formula & symmetry & system & theory & remark & result & lab value \\
\hline
HgIn$_{4}$P$_{4}$S & R3m & - & HSE06 hybrid DFT & - & theoretical largest energy gap near the Fermi level 1.146 eV; theoretical energy separation between the highest filled and lowest empty states 1.146 eV & - \\
Hf$_{2}$ZrTi$_{2}$S$_{10}$ & P3m1 & $\mathrm{Cl_{S}}$ defect (site 8 of 10), 1 in 30 & B1WC & doubtful & theoretical largest energy gap near the Fermi level 0.461 eV; total spin moment per cell 0.500 μ_B; largest on-site spin moment 0.112 μ_B & - \\
Sn$_{2}$GeSi$_{3}$N$_{8}$ & R3m & $\mathrm{V_{Si}}^{×}$ defect, 28-atom cell & DD-r²SCANH & doubtful: the k-points may have missed a band edge, or a crossing of bands & theoretical largest energy gap near the Fermi level 0.422 eV; theoretical energy separation between the highest filled and lowest empty states 0.422 eV & - \\
wolframite-type ScTaO$_{4}$ & P2/c & $\mathrm{Ag_{Sc}}$ defect, 1 in 4 & vdW-DF-C09 & - & theoretical largest energy gap near the Fermi level 2.738 eV; theoretical energy separation between the highest filled and lowest empty states 0.000 eV & - \\
ScInGaN$_{3}$ & C2 & $\mathrm{Ga_{In}}^{×}$ defect (site 1 of 2), 48-atom cell & DSH+SOC & - & theoretical largest energy gap near the Fermi level 3.124 eV; theoretical energy separation between the highest filled and lowest empty states 3.124 eV & - \\
MoO$_{3}$-II & P2$_{1}$/m & $\mathrm{Mg_{Mo}}$ defect, 1 in 8 & rVV10 & - & theoretical largest energy gap near the Fermi level 1.226 eV; theoretical energy separation between the highest filled and lowest empty states 1.226 eV & undoped MoO3 (Pnma): band gap 2.9 eV (direct) \\
Zn$_{4}$S$_{2}$SeTe & Pmm2 & $\mathrm{S_{Te}}^{×}$ defect, 32-atom cell & HSE06 hybrid DFT & - & theoretical largest energy gap near the Fermi level 2.227 eV; theoretical energy separation between the highest filled and lowest empty states 2.227 eV & - \\
Sb$_{4}$STe$_{5}$ & - & $\mathrm{As_{Te}}$ defect (site 3 of 3) in a sheet, 1 in 10 & HSE06 hybrid DFT & - & theoretical largest energy gap near the Fermi level 0.524 eV; theoretical energy separation between the highest filled and lowest empty states 0.000 eV & - \\
Bi4Si3O12 & I-43d & V substituting for Si, 1 in 6 & BEEF-vdW & - & theoretical largest energy gap near the Fermi level 2.317 eV; theoretical energy separation between the highest filled and lowest empty states 0.701 eV & undoped Bi4Si3O12 (I-43d): optical gap 4.35 eV (single crystal, transmission cut-off wavelength) \\
KSr$_{2}$InBr$_{6}$ & R3 & $\mathrm{I_{Br}}$ defect (site 1 of 2), 1 in 18 & HSE06 hybrid DFT & - & theoretical largest energy gap near the Fermi level 4.422 eV; theoretical energy separation between the highest filled and lowest empty states 4.422 eV & - \\
orthorhombic BeSiN$_{2}$ & - & $\mathrm{Ag_{Si}}$ defect, 1 in 8 & HISS & - & theoretical largest energy gap near the Fermi level 4.055 eV; theoretical energy separation between the highest filled and lowest empty states 2.371 eV; total spin moment per cell 3 μ_B; largest on-site spin moment 0.493 μ_B & - \\
GeS$_{2}$ & I-42d & $\mathrm{Mg_{Ge}}$ defect, 1 in 10 & HSE06 hybrid DFT & - & theoretical largest energy gap near the Fermi level 3.002 eV; theoretical energy separation between the highest filled and lowest empty states 0.032 eV; total spin moment per cell 2 μ_B; largest on-site spin moment 0.263 μ_B & undoped GeS2 (phase not stated): band gap 3.4 eV \\
Sr$_{2}$TeBr$_{2}$ & P-3m1 & - & B3PW91 & - & theoretical largest energy gap near the Fermi level 4.158 eV; theoretical energy separation between the highest filled and lowest empty states 4.158 eV & - \\
cubic spinel Ge$_{3}$N$_{4}$ & - & - & mBJ & - & theoretical largest energy gap near the Fermi level 3.342 eV; theoretical energy separation between the highest filled and lowest empty states 3.342 eV & - \\
1T-HfSe$_{2}$ & P-3m1 & - & DD-RSH-CAM & - & theoretical largest energy gap near the Fermi level 1.224 eV; theoretical energy separation between the highest filled and lowest empty states 1.224 eV & band gap 1.1 eV \\
K$_{2}$AcLaS$_{4}$ & P2/m & $\mathrm{Zr_{La}}$ defect, 1 in 4 & HSE06 hybrid DFT & - & theoretical largest energy gap near the Fermi level 2.647 eV; theoretical energy separation between the highest filled and lowest empty states 0.714 eV; total spin moment per cell 1 μ_B; largest on-site spin moment 0.562 μ_B & - \\